First-principles data

Crystal; Space group; Method; Result; measured
Li3IrF7; Cm; DFT-r2SCAN; electron band mass 43.00 m_e; -
SrIrTeO6; P-31c; DFT-r2SCAN; "electron DOS effective mass 12 m_e; N_c at 300 K 1e+21 cm^-3; separation between the lowest conduction band and the next one of the same spin 1.90 eV; hole effective mass 5.0 m_e; DOS effective mass m*_DOS (holes) 6.4 m_e; effective DOS N_v (T = 300 K) 4.1e+20 cm^-3"; -
HfTi4Ni; P4/mmm; DFT-r2SCAN; net magnetization 0.0 Bohr magnetons per atom; -
Ba2In3Ga; Cm; DFT-r2SCAN; "Re ε_r at 633 nm wavelength 3.5; imaginary dielectric function ε_2(633 nm) 31"; -
Ca2MnTaO6; P2_1/c; DFT-HSE06; "theoretical direct gap E_g^dir 2.45 eV; theoretical band gap with SOC 1.90 eV"; -
LiBeH3; P-1; DFT-r2SCAN; atomic volume 8 Å3/atom; LiBeH3 (Pnma): volume = 6.30 Å³/atom (diffraction)
FrGdS4; P4/nbm; r2SCAN+rVV10; ΔE_f -1.4 eV/atom; -
MoO(P2O7); P2_1/c; DFT-r2SCAN; electron band mass 4.70 m_e; -
La4MnOSe6; P6_3mc; DFT-r2SCAN; "La 5d electron count per atom (filled states) 1.6; band center ε_5d − E_VBM of occupied La states -2.75 eV; La 4f electron count per atom (filled states) 0.2; band center ε_4f − E_VBM of occupied La states -1.81 eV; Mn 3d electron count per atom (filled states) 5.3; band center ε_3d − E_VBM of occupied Mn states -2.93 eV"; -
Hf2PS2; R-3m; r2SCAN+rVV10; "Im ε_inter at ħω = 0.5 eV 0.00; Im ε_inter at ħω = 0.75 eV 0.08; Im ε_inter at ħω = 1 eV 1.1; Im ε_inter at ħω = 1.25 eV 3.9; Im ε_inter at ħω = 1.5 eV 8.6; Im ε_inter at ħω = 2 eV 15"; -
Ti4Ta2Sn3C3; C2/c; DFT-r2SCAN; DOS at the Fermi level (SOC included) 0.47 per eV per atom; -
MgCu4Sb2; P4_2/mnm; DFT-r2SCAN; theoretical bandgap 0.0 eV; -
Heusler LuCu2In; Fm-3m; DFT-r2SCAN; "C11 144 GPa; C12 81.7 GPa; C44 63.0 GPa"; -
CsRbK2OI2; I4mm; r2SCAN+rVV10; splitting of the top two valence bands 0.00 eV; -
Y5PTe4; I4/mmm; r2SCAN+rVV10; "Re ε_r at 633 nm wavelength 3.0; imaginary dielectric function ε_2(633 nm) 5.4"; -
YInGa2Cl6; R3; r2SCAN+rVV10 shifted to the HSE06 gap; "index of refraction at 589 nm for light polarized perpendicular to the c-axis 2.10; n_c(589 nm) 2.14"; -
ZnCl2; P42/nmc; r2SCAN+rVV10; "dE_g/dP -5.5 meV/GPa; theoretical bandgap volume deformation potential α_V 0.11 eV; theoretical dE_g^dir/d ln V 0.11 eV; bulk modulus B 19.0 GPa"; ZnCl2 (low-pressure phase): bulk modulus = 15.1 GPa
La3YCu4; P4/mmm; DFT-r2SCAN; "bare plasma frequency ω_pl 4.85 eV; Fermi velocity v_F (rms) 5.61 ×10⁵ m/s; resistivity–mean free path product (ρλ) 12.3 ×10⁻¹⁶ Ω m²; minimum plasma frequency 4.07 eV; maximum plasma frequency 5.19 eV; resistivity × MFP along the best axis 10.8 ×10⁻¹⁶ Ω m²"; -
anticotunnite magnesium germanide; -; DFT-r2SCAN; ΔE_f -0.3 eV/atom; Mg2Ge (Fm-3m): formation enthalpy = -120 kJ/mol (most negative of the published measurements)
Fe2NiIr; Cmmm; DFT-r2SCAN; "3d-projected local density of states at the Fermi level per eV per iron atom 0.58; 3d-projected local density of states at the Fermi level per eV per nickel atom 0.69; 5d-projected local density of states at the Fermi level per eV per iridium atom 0.31"; -
Cs2RaAm2O7; I4/mmm; DFT-r2SCAN; "theoretical direct gap E_g^dir 1.16 eV; theoretical band gap with SOC 0.93 eV"; -
MnBe12; I4/mmm; DFT-r2SCAN; interstitial electron count per f.u. 13.63; -
arsenic monosulfide; P2_12_12_1; r2SCAN+rVV10 shifted to the HSE06 gap; "theoretical excess of the optical onset over the energy gap 0.11 eV; direct optical absorption onset E_onset at 10 μm⁻¹ 2.84 eV; direct contribution to the absorption coefficient at 589 nm 0.00 per μm; ideal PCE at 0.5 μm absorber thickness (direct transitions only) 11.4 %"; -
MgMnSi2O6; C2/c; r2SCAN+U; "electron DOS effective mass 0.44 m_e; N_c at 300 K 7.3e+18 cm^-3; separation between the lowest conduction band and the next one of the same spin 1.56 eV; hole effective mass 14 m_e; DOS effective mass m*_DOS (holes) 18 m_e; effective DOS N_v (T = 300 K) 1.9e+21 cm^-3"; -
NH4FeMo2O8; Pnma; r2SCAN+U; E(VB) − E(VB−1) in the spin channel of the valence-band maximum 0.00 eV; -
ZrAuZnSn; Pmmm; DFT-r2SCAN; "mean Zr Bader volume 14.9 Å3; mean Au Bader volume 23.6 Å3; mean Zn Bader volume 15.5 Å3; mean Sn Bader volume 21.8 Å3"; -
Nb3Pd; Cmmm; DFT-r2SCAN; "spectral reflectance R(λ) at 450 nm 57 %; spectral reflectance R(λ) at 550 nm 64 %; spectral reflectance R(λ) at 633 nm 69 %; spectral reflectance R(λ) at 650 nm 68 %"; -
Sc2ZrAg6; C2/m; DFT-r2SCAN; electronic DOS at the Fermi energy 0.45 per eV per atom; -
La6P5Te; C2/m; r2SCAN+rVV10; "Im ε_inter at ħω = 0.5 eV 0.68; Im ε_inter at ħω = 0.75 eV 0.17; Im ε_inter at ħω = 1 eV 0.08; Im ε_inter at ħω = 1.25 eV 0.18; Im ε_inter at ħω = 1.5 eV 2.6; Im ε_inter at ħω = 2 eV 7.4"; -
YMgAg2; Fm-3m; DFT-r2SCAN; "bare plasma frequency ω_pl 5.48 eV; Fermi velocity v_F (rms) 6.15 ×10⁵ m/s; resistivity–mean free path product (ρλ) 10.7 ×10⁻¹⁶ Ω m²"; -
WFe14Al; P4/mmm; DFT-r2SCAN; "site-resolved magnetic moment (W) -0.72 μ_B; site-resolved magnetic moment (Al) -0.14 μ_B"; -
Ba3Sc2NpO9; P-3m1; DFT-r2SCAN; "nearest-neighbour Sc–O distance 2.04 Å; nearest-neighbour Np–O distance 2.06 Å; nearest-neighbour Ba–O distance 2.88 Å"; -